crystal  symmetry  system  functional  remark  result  experiment
MnSnAl  P42/mmc  -  HSE12s  doubtful; without LO-TO splitting  highest zone-center phonon frequency 284 cm-1  -
orthorhombic Rb3Br2Cl  No. 63  -  TASK  -  mean electron effective mass 0.44 m_e  -
VNb2N3  Cm  on the lattice of TaNb2N3  revTPSS  -  density of states within about 0.2 eV of the Fermi level 0.141 states/eV per atom  -
orthorhombic RbO2Cl  No. 63  at the lattice parameters of KO2Cl  r²SCAN+D4  -  lowest optical phonon at the zone centre (negative if imaginary) 40.56 cm⁻¹; mean electronic relative permittivity 2.678; long-wavelength refractive index (mean over directions) 1.637  -
Sr2OI2  Ibam  -  GGA-PBEsol  -  formation energy -2.32 eV/atom  -
isoferroplatinum (FePt3)  -  -  r²SCAN  not the ground state  volume 14.7 Å³/atom  volume = 14.42 Å³/atom (diffraction)
tetragonal Ti2Pt  No. 139  -  HSE  -  lowest optical phonon at the zone centre (negative if imaginary) 144.3 cm⁻¹  -
trigonal As2O3  No. 159  -  r²SCAN  -  density 4.256 g/cm³; mean distance to the nearest neighbour 1.798 Å; lattice constant a 7.963 Å; lattice constant c 5.623 Å; mean distance from the As site to its first shell of neighbours 2.171 Å  As2O3 (cubic, Fd-3m): density = 3.87 g/cm³
tetragonal WGaAl2  No. 139  -  r²SCAN+SOC  -  density of states within about 0.2 eV of the Fermi level 0.606 states/eV per atom; mean Fermi velocity 3.899 10⁵ m/s  -
tetragonal Ba2SSe  No. 123  -  B3PW91  -  calculated smallest direct gap 3.375 eV  -
W3Mo5  Im-3m  -  GGA-PBEsol  -  Poisson's ratio (Hill average) 0.299; longitudinal speed of sound in a polycrystal 5.914 km/s; transverse speed of sound in a polycrystal 3.167 km/s; elastic Debye temperature 422.5 K  -
trigonal Ga3AlN4  No. 156  biaxially strained by -1.2% in the (0001) plane  mBJ  -  calculated smallest direct gap 3.482 eV  Ga3AlN4 (alloy, P63mc): band gap = 3.95 eV (film, 106 nm, 300 K, spectroscopic ellipsometry)
rhombohedral In2Al5As6Sb  No. 160  -  GW (G₀W₀@HSE06)  doubtful  calculated smallest direct gap 0.814 eV  -
MgGa2S4  P-42m  -  DD-r²SCANH  -  calculated band gap 3.93 eV  -
orthorhombic PbCd2S3  No. 44  [001] axis strained uniaxially by +3%  GGA-PBEsol  without LO-TO splitting  highest zone-center phonon frequency 284 cm-1  -
Ag2InGaSe2Te2  C2  +1% biaxial strain in the (001) plane  HSE  -  lattice constant a 8.975 Å; lattice constant b 12.07 Å; lattice constant c 6.217 Å; density 5.648 g/cm³; mean distance to the nearest neighbour 2.589 Å; shortest distance from Se to its first shell of neighbours 2.454 Å  -
monoclinic Y3CuO6  No. 10  -  SevenNet-0 (machine-learned potential)  -  formation energy -2.79 eV/atom  -
tetragonal AuPO4  No. 82  -  optB88-vdW  doubtful  hole mass (harmonic mean over directions) 2.813 m_e  -
tetragonal Al3As2Sb  No. 119  at 2 GPa  r²SCAN  -  lowest optical phonon at the zone centre (negative if imaginary) 75.23 cm⁻¹; mean lattice thermal conductivity at 300 K 48.16 W/(m K); lattice thermal conductivity across the c axis at 300 K 54.90 W/(m K); mean lattice thermal conductivity at 300 K with a single isotope of each element 48.97 W/(m K)  -
L10 NiFe  -  -  PBEsol+DMFT  -  largest lasting moment of a d shell in the paramagnet 2.226 μB; largest instantaneous moment of a d shell 2.579 μB  -
trigonal Cd2SrAs2  No. 164  -  GLLB-SC  -  calculated smallest direct gap 0.747 eV  -
tetragonal MgAu5Al  No. 123  -  GGA-PBEsol  -  bulk modulus 129 GPa  -
chalcopyrite CdGeAs2  I-42d  +3.6% shear strain between [001] and [110]  GGA-PBEsol  -  calculated band gap 0.00 eV  unstrained CdGeAs2 (I-42d): band gap = 0.57 eV
VMn2Zn  P4/mmm  -  GGA-PBEsol  doubtful  volume 12.0 Å³/atom  -